1. PbGe$_{3}$ in P-4m2, tetragonal, with the lattice vectors of SnGe$_{3}$: DFT (LDA) Hill shear modulus 37.38 GPa, Young's modulus E in the Hill approximation 94.57 GPa, C$_{11}$ 120.9 GPa, C$_{12}$ 32.14 GPa, C$_{13}$ 48.68 GPa, C$_{33}$ 102.7 GPa
2. fcc iridium: GFN1-xTB (tight binding) Hill shear modulus 108.5 GPa, Young's modulus E in the Hill approximation 277.8 GPa, C$_{11}$ 348.1 GPa, C$_{12}$ 142.0 GPa, C$_{44}$ 112.2 GPa [experiment: shear modulus = 210 GPa (fcc, 293 K), Young's modulus = 528 GPa, C11 = 580 GPa (single crystal, 300 K), C12 = 242 GPa (single crystal, 300 K), C44 = 256 GPa (fcc, 298 K)]